Computed values

NbTiMo2 (space group Imm2) was studied in BEEF-vdW, where its volume equals 16.5 Å³/atom.
Within HSEsol, Al₂ZnSnN₄ (space group Pm, No. 6) is found to have a calculated band gap of 2.04 eV.
Within PET-OMAD-S (machine-learned potential), LaAuOS (space group P4/nmm, No. 129) (remark: without LO-TO splitting) is found to have a highest Γ-point phonon frequency of 397 cm^-1.
Within DFT (PBEsol), KCs₂P (space group Fm3̄m, No. 225) is found to have an electron band mass of 0.19 m_e.
Within HSEsol, AuB (space group P4/nmm, No. 129) is found to have a calculated band gap of 0.00 eV.
Within DFT (PBEsol), Y₃As₂Bi (space group P3̄m1, No. 164) is found to have a mean density of states in a window of roughly ±0.2 eV centred on EF of 0.240 states/eV per atom.
Within DFT (PBEsol), Li₂H₄O₂BrI (space group Pmm2, No. 25) (remark: doubtful: two programs disagree under PBEsol) is found to have an ε(0) of 14.1.
Within DD-PBE0, PtS₂Cl₆ (space group P1̄, No. 2) (at p = 4 GPa) is found to have a calculated band gap of 3.17 eV.
Within PET-MAD-S 1.6 (machine-learned potential), KNa₂P (space group R3m, No. 160) is found to have a C44 of 4.77 GPa, a Poisson's ratio (Voigt–Reuss–Hill average) of 0.239, a polycrystalline longitudinal elastic wave velocity vl of 4.357 km s⁻¹, a polycrystalline transverse sound velocity of 2.550 km s⁻¹ and a θD^el of 268.7 K.
LaPt5Al2 (space group I4/mmm) was studied in SG4, where its heat of formation equals -0.96 eV per atom.
KCdGaTe₃ (space group P1, No. 1) was studied in DFT (PBEsol), where its calculated band gap equals 0.29 eV.
Within HSE06 hybrid DFT, HgZnSe2 (space group P3m1) (remark: without LO-TO splitting) is found to have a highest Γ-point phonon frequency of 221 cm^-1.
Pb₃Ge₃S₂Se₂Te₂ (space group Cm, No. 8) was studied in DFT (PBEsol) (remark: doubtful), where its hole effective mass (harmonic mean over directions) equals 0.230 m_e.
AlNbO₄ (aluminium niobate) (space group Pnc2, No. 30) (uniaxially strained by +0.8% along [100]) was studied in SevenNet-0 (machine-learned potential) (remark: without LO-TO splitting), where its highest Γ-point phonon frequency equals 826 cm^-1.
In the lab, AgIn2 (I4/mcm) shows a volume of 22.17 Å³/atom (diffraction). AgIn₂ (space group P6₃/mmc, No. 194) was studied in MACE-MPA-0 (machine-learned potential), where its volume equals 23.4 Å³/atom.
Hf₆Ga₂C (space group P4/mmm, No. 123) was studied in DFT-LDA (remark: doubtful: it includes the strain energy of another functional's geometry), where its heat of formation equals -0.40 eV per atom.